DFT results

We ran r2SCAN meta-GGA on Ni substituting for Fe in RuFeIr6 (space group P4/mmm) (1 in 4) (remark: doubtful) and found that its ΔE_sub is 0.4 eV.
We ran optB88-vdW on a neutral Pt-site vacancy (site 2 of 2) in MgScPt₄Si₂ (space group Amm2) (24-atom cell, from the pure elements) (remark: doubtful: it includes the strain energy of another functional's geometry) and found that its E_f is 1.8 eV.
Experiment gives Zn2Mo3O8 (P63mc) a band gap of 1.75 eV (polar hexagonal A2Mo3O8 (kamiokite type), single crystal, optical transmittance). We ran SCAN+rVV10 on Zn₂Mo₃O₈ (space group P6₃mc) (remark: doubtful: this method may have relaxed the cell to another structure than the given one) and found that its computed width of the largest electronic gap close to EF is 0.897 eV and its computed HOMO-LUMO energy gap ΔEHL is 0.897 eV.
When the (110) surface of Ag9Cu (space group Pmmm) (9.3 Å film) is calculated with HSE12s, the computed VBM–CBM gap is 0.0 eV.
When potassium manganese chloride (KMnCl₃) (space group P2₁/m) is calculated with r2SCAN meta-GGA (remark: not the ground state; doubtful), the harmonic average of the effective mass of holes over crystal directions is 1.504 mₑ.
We ran DFT (PBEsol) on a (10-10) slab of Y₃PtZn₃Si₂ (space group P-62m) (17.6 Å film) and found that its work function is 3.1 eV.
When Pd5Au (space group C2/m) is calculated with HSE06 hybrid DFT, the mean density of states in a window of roughly ±0.4 eV centred on EF is 1.155 states/eV per atom.
We ran r2SCAN+rVV10 on a two-dimensional structure of MgBi₂Te₄ (space group R-3m) (2 layers) and found that its conduction band minimum below the vacuum level is 4.0 eV.